Calculations on the (0001) face of Ca₄Pd₂Au (space group R-3m, No. 166) (thickness t = 8.1 Å) with vdW-DF3-opt1 yield a theoretical bandgap energy of 0.00 eV. With WC, we obtain for the (101) surface of Ti6CBi2 (space group I4/mmm) (19.4 Å film) a theoretical bandgap energy of 0.00 eV. With HSE06+D3(BJ), we obtain for RhSb₃S₈ (space group R-3m, No. 166) a theoretical bandgap energy of 0.00 eV. Calculations on the (110) surface of Zr3Fe2Rh (space group P4/mmm) (9.0 Å film) with HSE06 hybrid DFT yield a theoretical bandgap energy of 0.00 eV. With PBEsol+DMFT, we obtain for the (010) face of CrPdAs (space group Pnma, No. 62) (thickness t = 5.7 Å) a theoretical bandgap energy of 0.00 eV. With r²SCAN+rVV10, we obtain for MgNi₆In₅ (space group C2/m, No. 12) a theoretical bandgap energy of 0.00 eV. Calculations on a (100)-cut slab of Y₂NBi (~11 Å thick, indexed on the ordered crystal's axes) with DFT (PBEsol) yield a theoretical bandgap energy of 0.00 eV. With WC, we obtain for the (010) face of PdCo₃SiGe₃ (space group Cm, No. 8) (thickness t = 8.9 Å) a theoretical bandgap energy of 0.00 eV. With HSE06 hybrid DFT, we obtain for the (100) face of Nb₂TiMoC₄ (space group I-4m2, No. 119) (thickness t = 8.8 Å) a theoretical bandgap energy of 0.00 eV. With HSE06 hybrid DFT, we obtain for Sc₅SbSe₅ (space group C2/m, No. 12) a theoretical bandgap energy of 0.00 eV. With HISS, we obtain for the (101) surface of SrPd4Si4 (space group I4/m) (8.0 Å film) a theoretical bandgap energy of 0.00 eV. Calculations on VCo₃Ga₂ (space group P4/mmm, No. 123) with HSE12s yield a theoretical bandgap energy of 0.00 eV. With DFT-LDA, we obtain for HfTiNbMn3 (space group I4/mmm) a theoretical bandgap energy of 0.00 eV. With mTASK, we obtain for Zr₃Pt₃AlGa₂ (space group Amm2, No. 38) a theoretical bandgap energy of 0.00 eV. Calculations on the (10-11) face of Cu₂Sb₃ (space group R-3c, No. 167) (thickness t = 11.2 Å) with r2SCAN meta-GGA yield a theoretical bandgap energy of 0.00 eV. With HSE06 hybrid DFT, we obtain for the (100) face of Bi₂Se₂Te (space group Immm, No. 71) (thickness t = 8.5 Å) a theoretical bandgap energy of 1.61 eV. Experimentally, bulk Bi2Se2Te (alloy, R-3m) has a band gap of 0.25 eV (ARPES at 10-80 K).